DFT results

HSE12s run on Nb5Te4 (I4/m) finished: volume = 21.5 Å³/atom; vs measured: volume 21.63 Å³/atom (diffraction)
HSE06 run on Zr2V3Ru (P63/mmc) finished: density of states within about 0.4 eV of the Fermi level = 0.681 states/eV per atom